Calculated properties

We ran rigid-ion Morse (force field) on SnSiO4 (space group Cmmm) (-2% biaxial strain in the (001) plane) and found that its energy difference ΔE with respect to the unstrained lattice is 12.83 meV/atom and its average in-plane normal stress (+ tensile, − compressive) is -10.42 GPa.
When LaO<sub>6</sub>Sc<sub>2</sub>Y (space group R32, rhombohedral) is calculated with SevenNet-0 (machine-learned potential), the frequency of the lowest Γ-point optical mode (negative values denote imaginary frequencies) is -153.2 cm⁻¹.
Experiment gives TiN (Fm-3m) a formation enthalpy of -336 kJ/mol, or -1.74 eV/atom (NaCl type, 298 K). We ran DFT-LDA on rocksalt titanium mononitride and found that its E<sub>f</sub> is -2.22 eV atom⁻¹.
When ordered ZnS<sub>0.5</sub>Se<sub>0.5</sub> (space group F-43m, cubic) is calculated with GGA-PBE, the atomic volume is 21.8 Å³ per atom.
When In4S5Se (space group C2) (+2.4% biaxial strain in the (010) plane) is calculated with GGA-PBE, the distance from Se to its farthest first-shell neighbor is 2.777 Å and the strain component in the direction normal to (010) is -2.345 %.
In the lab, Mo4AlS8 (F-43m) shows a = 9.729 Å (300 K, X-ray powder diffraction). When Mo4AlS8 (space group F-43m) is calculated with r²SCAN, the a-axis lattice constant is 9.778 Å, the crystal density is 4.741 g/cm^3, the avg. NN distance r<sub>NN</sub> is 2.311 Å, the shortest S–neighbor distance in the first coordination shell is 2.266 Å and the distance from S to its farthest first-shell neighbor is 2.339 Å.
We ran PET-OMAD-S (machine-learned potential) on Pb<sub>3</sub>S<sub>2</sub>Se (space group Cmmm, orthorhombic) and found that its Debye temperature Θ<sub>D</sub> from the average sound velocity is 194.2 K.
When AsBGaN (space group P3m1, trigonal) (at 1 GPa) is calculated with DFT-LDA, the mean density of states in a window of roughly ±0.2 eV centred on E<sub>F</sub> is 0.198 states/eV per atom.
When C<sub>2</sub>SiZr (space group P3m1, trigonal) is calculated with PET-OMAD-S (machine-learned potential), the frequency of the lowest Γ-point optical mode (negative values denote imaginary frequencies) is 16.97 cm⁻¹.
When CsLiNb<sub>2</sub>O<sub>6</sub> (space group P4/mmm, tetragonal) is calculated with GGA-PBEsol, the bulk modulus B<sub>0</sub> is 186 GPa.
We ran WC on a sheet of MoReS<sub>2</sub>Se<sub>2</sub> (+1.5% uniaxial strain in its plane, at right angles to a shortest lattice vector) and found that its mean density of states in a window of roughly ±0.2 eV centred on E<sub>F</sub> is 0.461 states/eV per atom.
When ordered InP<sub>0.75</sub>As<sub>0.25</sub> (space group R-3m, rhombohedral) is calculated with GFN1-xTB (tight binding), the atomic volume is 19.8 Å³ per atom.